Crystal; Space group; Case; Functional; Remark; Theoretical direct gap E_g,dir [eV]; experiment
rhombohedral SrTiO₃; R3m, #160; -; hybrid DFT (HSE06); -; 4.120; SrTiO3 (cubic perovskite): smallest direct gap 3.75 eV (Γ-Γ)
antifluorite Li₂S; -; -; GW (G0W0 from PBE); -; 5.997; -
rhombohedral PI₃; R-3, #148; -0.5% uniaxial strain parallel to [1-100]; r²SCAN+D3(BJ); -; 2.416; -
rock-salt InN; Fm-3m; on the lattice of ScN; DFT (LDA); -; 2.388; unstrained InN (P63mc): band gap 0.7 eV (300 K, direct)
monoclinic ordered Sn₀.₂₅Ge₀.₂₅Si₀.₅O₂; Pm, #6; +2% isotropic strain within the (001) plane; GW (G0W0 from PBE); -; 4.171; -
monoclinic SnHf₃O₈; C2/m, #12; at the lattice parameters of SnGe₃O₈; DFT-PBE; doubtful: the cells may differ in a second way, such as a distortion that only some of them made, so their differences needn't come from the stated change; 3.809; -
monoclinic ordered Mg₀.₅Zn₀.₅Bi₂O₆; Pm, #6; +0.8% isotropic strain within the (001) plane; HSE03; -; 0.803; -
CaTiO3; P4mm; on the lattice of SrTiO3; GW (G0W0 from PBE); -; 4.292; unstrained CaTiO3 (orthorhombic perovskite, Pnma): smallest direct gap 3.5 eV (Gamma-Gamma, approximate)
trigonal Cd₃SeTe₂; P3m1, #156; under 1.5 GPa pressure; PBE+D3; -; 0.350; -
In4Si3O12; I-43d; on the lattice of Bi4Si3O12; DFT-PBE; -; 0.753; -
tetragonal YTaO₄; P-4m2, #115; -; DFT-PBEsol; -; 2.753; YTaO4 (C2/c): band gap 5.0 eV (transmittance)
corundum-type Rh₂O₃; -; +1.5% isotropic strain within the (10-10) plane; DFT-PBE; -; 0.781; unstrained Rh2O3 (III, Pbca): band gap 1.2 eV
rhombohedral ordered InGa₀.₅Al₀.₅O₃; R3, #146; -; PBEsol+D3(BJ); -; 2.034; -
WMoSe2Te2; P-6m2; +1.5% biaxial strain in the (0001) plane, other dimensions held; rSCAN; -; 0.214; -
Cs2Pb2Br3I3; Pmm2; -; HSE06@PBE; -; 2.137; Cs2Pb2Br3I3 (alloy, Pnma): band gap 2.17 eV (film, 295 K, optical absorption)
Sb₂Te₃; -; two-dimensional (2D) nanosheet, +1.5% in-plane biaxial strain; HSEsol; -; 1.113; -